{"formula": "CuNiPd2Sn4", "sg": "C2/m, No. 12", "case": "-1.2% strain applied along the [001] axis", "xc": "DFT (r2SCAN)", "distance from Pd to its farthest first-shell neighbor [Å]": 2.740, "mean strain normal to the load axis [%]": 0.483}
{"formula": "F6FeGe2", "sg": "P-1, No. 2", "case": "(001) plane strained biaxially by -1%", "xc": "vdW-DF-C09", "magnetic moment per atom [μB/atom]": 0.4}
{"formula": "Rh7V", "sg": "P-6m2, No. 187", "case": "in the unit cell of VCo7", "xc": "DFT (r2SCAN)", "bulk modulus K [GPa]": 750}
{"formula": "NbPt", "sg": "P2/m, No. 10", "xc": "DFT (PBEsol)", "lowest zone-center optical phonon frequency (negative if imaginary) [cm^-1]": 91.36, "reflectance at 589 nm [%]": 59.48, "refractive index at 589 nm": 3.542, "imaginary refractive index (589 nm)": 3.787, "refractive index at 193 nm": 1.517, "imaginary refractive index (193 nm)": 2.540}
{"formula": "O4PdPtRb2", "sg": "Amm2, No. 38", "case": "(100) plane strained biaxially by +1.2%", "xc": "DFT (LDA)", "atomic volume [Å3/atom]": 20}
{"formula": "NbO6TaV2", "sg": "R3, No. 146", "case": "treated as non-magnetic", "xc": "rMS-RPBEl", "DOS near EF (about ±0.2 eV) [states/eV per atom]": 0.887}
{"formula": "Cl4Hf", "sg": "P2/c, No. 13", "measured": "volume = 27.35 Å³/atom (diffraction)", "xc": "PET-MAD-S 1.6+D3(BJ) (machine-learned potential)", "atomic volume [Å3/atom]": 27}
{"formula": "C4H16B5NO11", "sg": "P1, No. 1", "measured": "volume = 9.50 Å³/atom (120 K, diffraction)", "xc": "HSE06+D3", "atomic volume [Å3/atom]": 9}
{"formula": "C6H9BrN2Se2", "sg": "C2/c, No. 15", "xc": "TASK", "remark": "doubtful", "orientationally averaged effective hole mass (harmonic average) [m_e]": 3.623}
{"formula": "AlPtRhRu", "sg": "F-43m, No. 216", "xc": "DFT (r2SCAN)", "calculated band gap Eg [eV]": 0.0}
{"formula": "AuCoPd2Sn4", "sg": "P-3m1, No. 164", "xc": "MACE-MPA-0 (machine-learned potential)", "formation enthalpy [eV/atom]": -0.3}
{"formula": "Os4Al", "sg": "I4/m", "xc": "DFT (r2SCAN)", "calculated band gap Eg [eV]": 0.0}
{"formula": "Ir7Sn", "sg": "Fm-3m, No. 225", "case": "+2.4% strain applied along the [110] axis", "xc": "DFT (PBEsol)", "atomic volume [Å3/atom]": 15}
{"formula": "In2STe", "sg": "Ima2, No. 46", "xc": "PET-OMat-S (machine-learned potential)", "lowest zone-center optical phonon frequency (negative if imaginary) [cm^-1]": -33.16}
{"formula": "TlBiF6", "sg": "R-3", "xc": "hybrid DFT (HSE06)", "calculated minimum direct band gap [eV]": 3.012, "orientationally averaged effective hole mass (harmonic average) [m_e]": 3.168}
{"formula": "C6N4", "sg": "P21/c", "case": "+0.8% biaxial strain in the (010) plane", "xc": "rev-vdW-DF2", "strain energy [meV per atom]": -0.069, "mean in-plane stress σ∥ (positive = tensile) [GPa]": 0.137}